Computed values

At the r²SCAN level, orthorhombic LaPt₂Si (Amm2, #38) shows a mass per unit volume of 11.56 g cm⁻³, an E_hull (compound itself excluded from the hull) of 61 meV/atom, a cohesive energy of 6.16 eV atom⁻¹ and a DOS at the Fermi level of 0.56 per eV per atom.

According to GGA-PBE, cubic Ru₂AlSi (Fm-3m, #225) has a bulk modulus K of 234 GPa.

According to HSE, rhombohedral Sb₂TeI (R-3m, #166) has a calculated Eg of 0.50 eV.

At the r²SCANh level, orthorhombic Bi₂MoO₆ (Pca2₁, #29) shows a formation energy of -1.70 eV atom⁻¹.

At the HSE level, orthorhombic Cs₃Au₃As₂ (Cmce, #64) shows a calculated Eg of 1.85 eV.

According to r²SCAN, rhombohedral Ba₂MnReO₆ (R-3m, #166) has a magnetization M of 0.20 μB per atom. As measured, Ba2MnReO6 (Fm-3m) has a saturation moment per atom of 0.391 μB.

At the r²SCAN+U level, monoclinic FeTiBr₄ (P2/m, #10) shows a mass per unit volume of 4.19 g cm⁻³ and an E_hull (compound itself excluded from the hull) of 13 meV/atom.

At the r²SCAN level, LuIrZnGe (F-43m) shows a formation energy of -0.35 eV atom⁻¹.

At the r²SCAN level, Ho3Ag2F11 (Pm) (remark: 4f moments left out) shows a magnetization M of 0.00 μB per atom.

According to r²SCAN+U, monoclinic Li₂FeTiO₄ (Cm, #8) has a bulk modulus K of 111 GPa.

According to r²SCAN, Th2Mo3Si4 (P21/c) has a formation energy of -0.52 eV atom⁻¹.

According to GGA-PBE, tetragonal RbMnVS₄ (I-4, #82) has a mass per unit volume of 2.67 g cm⁻³ and a cohesive energy of 4.07 eV atom⁻¹.